trigonal Te | r2SCAN+D3(BJ) | volume 33.8 Å³ per atom [expt.: volume 33.77 Å³/atom (diffraction)]
TiNiSi4 (space group F222) | WC (remark: doubtful: it includes the strain energy of another functional's geometry) | formation energy -0.26 eV per atom